Q: What does the RPA on formation and cohesion (on PBEsol's orbitals) give for Zn₂VN₃ (space group Cmc2₁, no. 36)?
A: The RPA atomization energy per atom is 3.99 eV/atom and the energy of formation from the elements within the RPA is -0.39 eV/atom.

Task: estimate the HSEsol result for wurtzite AlN (space group P63mc).
Answer: theoretical Eg^dir 5.68 eV, theoretical density 3.32 g/cm³ and formation energy with respect to competing phases -1594 meV per atom
Experimentally, AlN (P63mc) has a band gap of 5.9 eV (hexagonal, 293 K) and a density of 3.3 g/cm³ (ceramic, 99% purity).

Q: What does r2SCAN+rVV10 give for LaAcAg₂As₄ (space group Cmm2, no. 35)?
A: The mean atomic volume is 23.5 Å³/atom.

Q: What does HSE06+D3 give for diarsenic trioxide (As₂O₃) (space group R3m, no. 160)?
A: The theoretical VBM–CBM gap is 4.45 eV.
In the lab, As2O3 (phase not stated) shows a band gap of 4.0 eV.

Task: estimate the GGA-PBE result for CaGeB₃ (space group C2/m, no. 12).
Answer: mean atomic volume 13.4 Å³/atom

Task: estimate the GGA-PBE result for Gd2OsB6 (space group Pmma).
Answer: formation energy per atom -0.58 eV/atom

Task: estimate the r2SCAN+U result for MnCrGeO₆ (space group Pm, no. 6) (remark: the magnetic order is undecided).
Answer: magnetic moment 0.00 μB per atom

Q: What does r2SCAN+U give for MgV₂O₄ (space group I4̄, no. 82)?
A: The formation energy per atom is -2.38 eV/atom.

Task: estimate the r²SCAN result for manganese thiochromite (MnCr₂S₄) (space group C2/m, no. 12).
Answer: magnetic moment 0.00 μB per atom
Experimentally, MnCr2S4 (spinel, Fd-3m) has a saturation moment per atom of 0.171 μB (canted Yafet-Kittel spin structure).

Task: estimate the DD-RSH-CAM with spin-orbit coupling result for CuBS2 (space group I-42d).
Answer: theoretical VBM–CBM gap 3.11 eV
Measurements on CuBS2 (I-42d) find an optical gap of 3.61 eV (at an unstated temperature, by diffuse reflectance, on a powder).

Q: What does r²SCAN give for TlScF₆ (space group R3̄, no. 148)?
A: The bulk modulus B is 15 GPa.

Q: What does r2SCAN+rVV10 give for CaNbN₂ (space group R3̄m, no. 166)?
A: The mean atomic volume is 12.0 Å³/atom.

Task: estimate the r²SCAN result for CeFe₈Al₄ (space group I4/mmm, no. 139).
Answer: formation energy per atom -0.20 eV/atom

Task: estimate the r²SCAN result for Cs₃Fe₄S₆ (space group C2/m, no. 12).
Answer: theoretical density 4.01 g/cm³, formation energy with respect to competing phases 28 meV per atom and E_coh per atom 3.94 eV/atom

Task: estimate the an optimally tuned hybrid with spin-orbit coupling result for YCuOSe (space group P4/nmm).
Answer: theoretical VBM–CBM gap 2.79 eV
As measured, it has an optical gap of 2.58 eV (polycrystal, bulk sample).

Q: What does r2SCAN+rVV10 give for Rb6Tl8O6Te (space group R-3)?
A: The mean atomic volume is 30.5 Å³/atom.

Task: estimate the r2SCAN+D4 result for trifluoroborane (BF₃) (space group R3̄c, no. 167).
Answer: theoretical density 2.26 g/cm³ and formation energy with respect to competing phases 8 meV per atom
When BF3 (phase not stated) is measured, the density is 1.87 g/cm³ (143 K, solid, relative density).

Task: estimate the r²SCAN result for PdSnBi (space group F-43m).
Answer: formation energy per atom -0.21 eV/atom

Q: What does r²SCAN give for Zr₂OsPt (space group Amm2, no. 38)?
A: The mean atomic volume is 18.6 Å³/atom.

Q: What does r²SCAN give for Cr₂PaWO₈ (space group P2, no. 3)?
A: The theoretical VBM–CBM gap is 0.23 eV.

Q: What does r²SCAN give for ScPt3B (space group P4mm)?
A: The formation energy per atom is -0.90 eV/atom.

Q: What does r²SCAN give for RbHP₂O₆ (space group Cc, no. 9)?
A: The magnetic moment is 0.00 μB per atom.

Task: estimate the HSE result for Mg₃BeSe₄ (space group P4̄3m, no. 215).
Answer: theoretical Eg^dir 3.72 eV

Task: estimate the r²SCAN result for V5Ge2Si (space group I4/mcm).
Answer: mean atomic volume 13.4 Å³/atom